Computed values

| Crystal | Symmetry | System | Functional | Remark | Result | measured |
|---|---|---|---|---|---|---|
| Al2TiHf3C2 | P3m1 | - | DFT (PBEsol) | - | lowest ω_opt(Γ) (< 0 if imaginary) 58.60 1/cm; phonon-limited basal-plane resistivity at room temperature 10.49 μΩ-cm; ρc (phonon-limited, 300 K) 42.56 μΩ-cm; dimensionless electron–phonon coupling λel-ph 0.191; 300 K electron mean free path 12.94 nm | - |
| AlAgSiSe4 | I-4 | - | DFT (PBEsol) | - | mh* (harmonic average over directions) 1.104 mₑ; Hill shear modulus 17.14 GPa; Young's modulus (Voigt–Reuss–Hill average) 44.42 GPa; C11 54.34 GPa; C12 18.56 GPa | - |
| LuAlO3 | R-3c | - | DFT (PBEsol) | - | theoretical minimum vertical band gap 5.057 eV | - |
| Ca4LaY3Zn4 | Cm | - | optB88-vdW | doubtful: it includes the strain energy of another functional's geometry | enthalpy of formation -0.21 eV per atom | - |
| 2H-NbS2 | - | +3% [11-20] uniaxial strain | DFT-LDA | without LO-TO splitting | highest Γ-point phonon frequency 406 1/cm | unstrained NbS2 (3-layer polytype, R3m): highest zone-centre phonon = 450 cm⁻¹ (Raman spectroscopy) |
| ordered Ge0.375Sn0.625 | P-43m | - | DFT-LDA | - | average DOS within approximately ±0.2 eV of the Fermi level 0.063 states/eV per atom | - |
| CoHfP | P-62m | in the NbCoP lattice | DFT (r2SCAN) | - | theoretical band gap 0.00 eV | - |
| CdAgLaAs2 | P3m1 | - | PET-OMat-S (machine-learned potential) | - | Hill shear modulus 26.14 GPa; Young's modulus (Voigt–Reuss–Hill average) 68.71 GPa; C11 114.4 GPa; C12 38.20 GPa; C13 37.79 GPa; C33 99.47 GPa | - |